{"compound": "Y3Sc4AlN8", "space_group": "P2", "method": "TPSSh", "calculated largest eigenvalue gap in the neighborhood of the Fermi level [eV]": 0.788, "calculated E_LUMO − E_HOMO [eV]": 0.788}
{"compound": "Cu2ZnSnS4", "space_group": "Pmn2_1", "system": "Te-for-S substitution (site 1 of 3), 1 in every 16 substituted", "method": "DFT-HSE06", "remark": "doubtful", "calculated largest eigenvalue gap in the neighborhood of the Fermi level [eV]": 1.052}
{"compound": "SrRuOsO6", "space_group": "P312", "system": "N-for-O substitution, 16.7% N doping", "method": "DFT-HSE06", "remark": "doubtful", "calculated largest eigenvalue gap in the neighborhood of the Fermi level [eV]": 1.083, "calculated E_LUMO − E_HOMO [eV]": 1.083}
{"compound": "stannite-type Cu2CdSnTe4", "system": "S-for-Te substitution, 12.5% S doping", "method": "DFT-r2SCAN", "calculated largest eigenvalue gap in the neighborhood of the Fermi level [eV]": 0.218, "calculated E_LUMO − E_HOMO [eV]": 0.023}
{"compound": "Ga4Al3P4As3", "space_group": "Imm2", "system": "neutral vacancy on the P sublattice (site 1 of 4), 28 atoms/cell", "method": "DFT (LDA)", "calculated largest eigenvalue gap in the neighborhood of the Fermi level [eV]": 0.401, "calculated E_LUMO − E_HOMO [eV]": 0.000}
{"compound": "La4Ti3O12", "space_group": "R-3", "system": "Sc substituting for Ti (site 2 of 2), 1 in 6", "method": "DD-r2SCANH", "calculated largest eigenvalue gap in the neighborhood of the Fermi level [eV]": 4.267, "calculated E_LUMO − E_HOMO [eV]": 0.000, "total magnetization of the cell [Bohr magnetons]": 1, "maximum site-projected spin moment [Bohr magnetons]": 0.300, "experiment": "undoped La4Ti3O12 (R-3): band gap 3.9 eV (powder, diffuse reflectance)"}
{"compound": "tetragonal rutile SnO2", "system": "P-for-O substitution, 3.12% P doping", "method": "DFT-HSE06", "calculated largest eigenvalue gap in the neighborhood of the Fermi level [eV]": 1.678, "calculated E_LUMO − E_HOMO [eV]": 1.678, "total magnetization of the cell [Bohr magnetons]": 1, "maximum site-projected spin moment [Bohr magnetons]": 0.536, "experiment": "undoped SnO2 (P42/mnm): band gap 3.6 eV (300 K, optical)"}
{"compound": "delafossite AgAlO2", "space_group": "R-3m", "method": "MN12-SX", "calculated largest eigenvalue gap in the neighborhood of the Fermi level [eV]": 2.971, "calculated E_LUMO − E_HOMO [eV]": 2.971, "experiment": "band gap 3.2 eV (3-layer polytype, powder, diffuse reflectance)"}
{"compound": "La3GaO6", "space_group": "Cmc2_1", "system": "H-for-O substitution (site 1 of 4), 1 in every 24 substituted", "method": "DFT-PBEsol", "calculated largest eigenvalue gap in the neighborhood of the Fermi level [eV]": 2.888, "calculated E_LUMO − E_HOMO [eV]": 0.300}
{"compound": "BeGePAs", "space_group": "Cc", "system": "C-for-P substitution, 1 in every 8 substituted", "method": "DFT-HSE06", "calculated largest eigenvalue gap in the neighborhood of the Fermi level [eV]": 1.272, "calculated E_LUMO − E_HOMO [eV]": 0.000}
{"compound": "Ga7AlP4As4", "space_group": "P3m1", "method": "HLE17", "calculated largest eigenvalue gap in the neighborhood of the Fermi level [eV]": 1.315, "calculated E_LUMO − E_HOMO [eV]": 1.315}
{"compound": "BaSrSiO4", "space_group": "P21/m", "system": "neutral O vacancy (site 2 of 3), 56-atom cell", "method": "DFT-HSE06", "calculated largest eigenvalue gap in the neighborhood of the Fermi level [eV]": 3.937, "calculated E_LUMO − E_HOMO [eV]": 3.937}
{"compound": "zinc-blende GaN", "space_group": "F-43m", "system": "Rh substituting for Ga, 1 in 16", "method": "GAM", "remark": "doubtful", "calculated largest eigenvalue gap in the neighborhood of the Fermi level [eV]": 0.440, "experiment": "undoped GaN (zincblende, F-43m): band gap 3.23 eV (direct, modulated photoreflectance)"}
{"compound": "cubic AlN", "space_group": "F-43m", "system": "Na-for-Al substitution, 1 in every 27 substituted", "method": "TASK", "calculated largest eigenvalue gap in the neighborhood of the Fermi level [eV]": 3.563, "calculated E_LUMO − E_HOMO [eV]": 0.000, "experiment": "undoped AlN (zincblende, F-43m): band gap 5.4 eV (0 K)"}
{"compound": "KBiO3", "space_group": "Pn-3", "system": "neutral K vacancy (3-fold site), 60-atom cell", "method": "SCAN+rVV10", "calculated largest eigenvalue gap in the neighborhood of the Fermi level [eV]": 1.050, "calculated E_LUMO − E_HOMO [eV]": 0.000, "experiment": "undoped KBiO3 (phase not stated): band gap 2.04 eV"}
{"compound": "Li2TlBiCl6", "space_group": "R-3", "system": "neutral Tl self-interstitial, 30 atoms/cell", "method": "DFT-HSE06", "calculated largest eigenvalue gap in the neighborhood of the Fermi level [eV]": 2.141, "calculated E_LUMO − E_HOMO [eV]": 1.555, "total magnetization of the cell [Bohr magnetons]": 1, "maximum site-projected spin moment [Bohr magnetons]": 0.385}
{"compound": "Y3CuSnSeS6", "space_group": "P63", "system": "far pair", "method": "DD-r2SCANH+SOC", "calculated largest eigenvalue gap in the neighborhood of the Fermi level [eV]": 2.803, "calculated E_LUMO − E_HOMO [eV]": 2.803}
{"compound": "orthorhombic CsPbCl3", "space_group": "Pnma", "system": "neutral vacancy on the Cl sublattice (site 2 of 2), 40 atoms/cell", "method": "DFT-r2SCAN", "calculated largest eigenvalue gap in the neighborhood of the Fermi level [eV]": 2.020, "calculated E_LUMO − E_HOMO [eV]": 0.000}
{"compound": "hexagonal CrSi2", "system": "Te-for-Cr substitution, 16.7% Te doping", "method": "r2SCAN0+SOC", "remark": "doubtful: the k-points may have missed a band edge, or a crossing of bands", "calculated largest eigenvalue gap in the neighborhood of the Fermi level [eV]": 1.028, "calculated E_LUMO − E_HOMO [eV]": 1.028, "experiment": "undoped CrSi2 (hexagonal C40, P6222): band gap 0.4 eV (quoted from earlier experiments)"}
{"compound": "AuOCl", "space_group": "R-3", "system": "neutral O vacancy, 36-atom cell", "method": "DFT-PBEsol", "calculated largest eigenvalue gap in the neighborhood of the Fermi level [eV]": 0.782, "calculated E_LUMO − E_HOMO [eV]": 0.782}
{"compound": "Ni3Sb4O6F6", "space_group": "I-43m", "method": "DFT-HSE06", "remark": "not the ground state", "calculated largest eigenvalue gap in the neighborhood of the Fermi level [eV]": 4.159, "calculated E_LUMO − E_HOMO [eV]": 4.159, "maximum site-projected spin moment [Bohr magnetons]": 1.800}
{"compound": "BeCdGeO4", "space_group": "I-4", "system": "In-for-Ge substitution, 1 in every 5 substituted", "method": "DFT-PBEsol", "calculated largest eigenvalue gap in the neighborhood of the Fermi level [eV]": 1.988, "calculated E_LUMO − E_HOMO [eV]": 0.000}
{"compound": "LiInP2O7", "space_group": "P2_1", "system": "neutral Li self-interstitial, 44 atoms/cell", "method": "r2SCAN+rVV10", "calculated largest eigenvalue gap in the neighborhood of the Fermi level [eV]": 3.564, "calculated E_LUMO − E_HOMO [eV]": 0.590}
{"compound": "CdZnTe2", "space_group": "P1", "system": "Ga substituting for Zn (site 3 of 4), 1 in 8", "method": "WC", "calculated largest eigenvalue gap in the neighborhood of the Fermi level [eV]": 0.495, "calculated E_LUMO − E_HOMO [eV]": 0.000}
{"compound": "ε-In2S3", "system": "As-for-In substitution, 1 in every 12 substituted", "method": "DD-PBE0", "calculated largest eigenvalue gap in the neighborhood of the Fermi level [eV]": 1.322, "calculated E_LUMO − E_HOMO [eV]": 1.322, "experiment": "undoped In2S3 (I41/amd): band gap 1.96 eV"}
{"compound": "Bi2Se2Te", "system": "I-for-Se substitution (6-fold site) in a sheet, 1 in every 14 substituted", "method": "DFT-HSE06", "calculated largest eigenvalue gap in the neighborhood of the Fermi level [eV]": 1.298, "calculated E_LUMO − E_HOMO [eV]": 0.000}
{"compound": "In2Si2O7", "space_group": "Fd-3m", "system": "Ir-for-In substitution, 1 in every 8 substituted", "method": "B1WC", "calculated largest eigenvalue gap in the neighborhood of the Fermi level [eV]": 2.594, "calculated E_LUMO − E_HOMO [eV]": 2.594}
{"compound": "Pb4Sn3S2Te5", "space_group": "P1", "method": "DFT-r2SCAN", "calculated largest eigenvalue gap in the neighborhood of the Fermi level [eV]": 0.622, "calculated E_LUMO − E_HOMO [eV]": 0.622}
{"compound": "BeH2O2", "space_group": "P212121", "system": "As substituting for O (site 2 of 2), 1 in 16", "method": "DFT-HSE06", "calculated largest eigenvalue gap in the neighborhood of the Fermi level [eV]": 2.071, "calculated E_LUMO − E_HOMO [eV]": 2.071, "total magnetization of the cell [Bohr magnetons]": 1}
{"compound": "In2Ga5P2As5", "space_group": "Imm2", "method": "DFT-HSE06", "calculated largest eigenvalue gap in the neighborhood of the Fermi level [eV]": 1.192, "calculated E_LUMO − E_HOMO [eV]": 1.192}
{"compound": "Mg2Zn3S3Te2", "space_group": "R3m", "system": "neutral Zn self-interstitial, 30 atoms/cell", "method": "GW (G0W0 from PBEsol)", "calculated largest eigenvalue gap in the neighborhood of the Fermi level [eV]": 1.412, "calculated E_LUMO − E_HOMO [eV]": 1.412}
{"compound": "Zr3Ge3N8", "space_group": "Imm2", "system": "neutral Li interstitial, 28-atom cell", "method": "DFT-r2SCAN", "calculated largest eigenvalue gap in the neighborhood of the Fermi level [eV]": 1.204, "calculated E_LUMO − E_HOMO [eV]": 0.000}